Simulation summary

Within GGA-PBE, Zn7S6Se [R3m] is found to have a calculated Eg of 1.46 eV. Sr2RhO4 (distrontium rhodate) [I4/mmm] (at 15 GPa) was studied in GGA-PBEsol, where its mean atomic volume equals 12.3 Å3/atom. Mg2NiRhO5 [Cc] was studied in r²SCAN, where its maximum local spin moment equals 1.720 μ_B. ZnSiN2 (zinc silicon nitride) [P-6m2] was studied in LDA, where its density of electronic states g(E) within roughly 0.2 eV on either side of the Fermi level equals 0.272 states/eV per atom and its ⟨vF⟩ equals 5.269 10⁵ m/s. NiCu7In4 [P-3m1] (at 16 GPa) was studied in r²SCAN, where its density of electronic states g(E) within roughly 0.4 eV on either side of the Fermi level equals 0.232 states/eV per atom. Within GGA-PBE, VWO5 [I4mm] (at 12 GPa) is found to have a density of states at the Fermi energy of 0.286 states/eV per atom, a near-EF spin polarization of 2.96 % and a maximum local spin moment of 0.099 μ_B. Within PET-OMAD-S (machine-learned potential), ε-Ag3Sn is found to have a mean atomic volume of 18.1 Å3/atom. In the lab, it shows a volume of 18.49 Å³/atom (diffraction). VMnP [P4/nmm] was studied in AM05, where its density of electronic states g(E) within roughly 0.2 eV on either side of the Fermi level equals 0.818 states/eV per atom, its near-EF spin polarization equals -27.94 % and its maximum local spin moment equals 1.436 μ_B. TaWSe4 [P-6m2] was studied in rev-vdW-DF2, where its E_form equals -0.70 eV atom⁻¹. Within optB86b-vdW, hexagonal diamond silicon [P6_3/mmc] (+3% biaxial strain in the (0001) plane) is found to have a hole eff. mass (directional harmonic avg.) of 0.245 m0, a total energy per atom referenced to zero strain of 24.04 meV per atom and an avg. in-plane stress (+ = tension) of 6.026 GPa. As measured, unstrained Si (phase not stated) has a hole mass of 0.16 m_e (smallest effective mass). ZrS2 [P42/nmc] was studied in PET-MAD-S 1.6 (machine-learned potential) (remark: without LO-TO splitting), where its highest-frequency Γ mode without LO–TO splitting equals 385 cm-1. In the lab, ZrS2 (P-3m1) shows a highest zone-centre phonon of 335 cm⁻¹ (Raman at room temperature). LaY3N4 [Cmmm] (+1% biaxial strain in the (001) plane) was studied in GGA-PBEsol, where its mean atomic volume equals 15.5 Å3/atom.